alpha-Tb(0001) surface, film 5.6 angstroms in thickness
functional: PBE
work function Φ: 3.5 eV
experimental value: Tb (P63/mmc): work function 3 eV (quoted in a compiled table of the elements' work functions)